DFT results

Within HSEsol, the SrPO3F(001) surface (P2_1/c) (t_film = 6.9 Å) is found to have an electron affinity of 1.42 eV. Within DFT-r2SCAN, the neutral molybdenum self-interstitial in AcMoGeO6 (P312) (relative to the pure elements, supercell of 27 atoms) (remark: doubtful: it includes the strain energy of another functional's geometry) is found to have a formation energy of 3.16 eV. Tin on the palladium site in CsCl-type PdIn (1 out of 16) was studied in DFT (LDA), where its density of states within about 0.4 eV of the Fermi level equals 0.333 states/eV per atom. Within PET-OMat-S (machine-learned potential), phosphorus on the arsenic site in a sheet of SnAsTe3 (1 out of 7) is found to have a substitution energy of 0.48 eV. Within DFT-r2SCAN, a neutral zinc vacancy defect (site 2 of 3) in La2CuZn4Al3 (P-4m2) (relative to the pure elements, supercell of 30 atoms) is found to have a formation energy of 1.38 eV. Al2SbP (P-4m2) was studied in DFT-r2SCAN (remark: doubtful), where its static dielectric constant equals 10.8. Within DFT-r2SCAN, the La2Ru2Al(100) surface (Immm) (t_film = 4.0 Å) is found to have a mean distance to the nearest neighbour of 2.552 Å, a distance between the film's outermost nuclei of 2.846 Å and a shortest distance between two atoms of 2.338 Å. Within HSEsol, the (11-20) surface of V2CGe (P63/mmc) (4.5 Å film) (remark: doubtful: it includes the strain energy of another functional's geometry) is found to have a surface energy of 2.81 J/m². Lead on the tin site in TiPt6Sn (P4/mmm) (1 out of 4) was studied in DFT-PBEsol, where its density of states within about 0.4 eV of the Fermi level equals 0.451 states/eV per atom. The (100) surface of Ga2AlN2P (Imm2) (6.8 Å film) was studied in PET-MAD-S 1.6 (machine-learned potential), where its surface energy equals 1.07 J/m². AgZnInTe3 (Cm) was studied in PET-OMat-S (machine-learned potential), where its volume equals 33.2 Å³ per atom. Pd3S (Cmcm) was studied in DFT-HSE06, where its density of states within about 0.4 eV of the Fermi level equals 0.289 states/eV per atom. In substituting for V in HfVS4 (P-3m1) (1 in 6) was studied in PBEsol+DMFT (remark: doubtful: the cells may differ in a second way, such as a distortion that only some of them made, so their differences needn't come from the stated change), where its largest lasting moment of a d shell in the paramagnet equals 1.204 μB and its largest instantaneous moment of a d shell equals 2.021 μB. Within DFT-r2SCAN, the V3WRu2(010) surface (Cmmm) (t_film = 6.4 Å) is found to have a surface energy of 3.21 J/m². Within DFT-HSE06, the (11-20) surface of CoNi4Cu3 (P3m1) (3.7 Å film) is found to have a net magnetic moment of 0.70 μB per atom. MoRu2Ni2 (Fmm2) was studied in MACE-MPA-0 (machine-learned potential), where its elastic constant C44 equals 152.6 GPa, its Poisson's ratio (Hill average) equals 0.331, its longitudinal speed of sound in a polycrystal equals 6.031 km/s, its transverse speed of sound in a polycrystal equals 3.034 km/s and its elastic Debye temperature equals 428.6 K. Strontium on the rubidium site in Rb2VCl4Br2 (I4/mmm) (1 out of 8) was studied in DFT-r2SCAN (remark: doubtful: the cells may be in different spin or electronic states, so their differences needn't come from the stated change), where its change in volume per atom equals 0.464 %. Within DFT-r2SCAN, neutral antisite titanium on the tungsten sublattice in Ti2WTa2C5 (R3m) (relative to the pure elements, supercell of 40 atoms) is found to have a formation energy of -2.91 eV. the Mg2Ga(10-10) surface (P-62m) (t_film = 20.1 Å) was studied in DFT-HSE06, where its density of states within about 0.2 eV of the Fermi level equals 0.259 states/eV per atom. Within DFT-PBEsol, lithium niobate-type MgTiO3 is found to have a volume of 10.2 Å³ per atom. Experimentally, MgTiO3 (R-3) has a volume of 10.26 Å³/atom (diffraction). Cs substituting for Ba (12-fold site) in Ba3SrNb2O9 (P-3m1) (1 in 9) was studied in SevenNet-0+D3(BJ) (machine-learned potential), where its substitution energy equals 3.85 eV. Within DFT-PBEsol, Ta3Co8Sn (R3m) is found to have a density of states within about 0.4 eV of the Fermi level of 1.347 states/eV per atom, a spin polarisation near the Fermi level of -17.10 % and a largest spin moment on one atom of 0.417 μB. Within DFT-r2SCAN, a sheet of Mo2SSeTe2 (remark: doubtful) is found to have an electron affinity of 4.02 eV. The (100) surface of LaRhSn2 (Cmcm) (11.3 Å film) was studied in DFT-HSE06, where its work function equals 3.74 eV.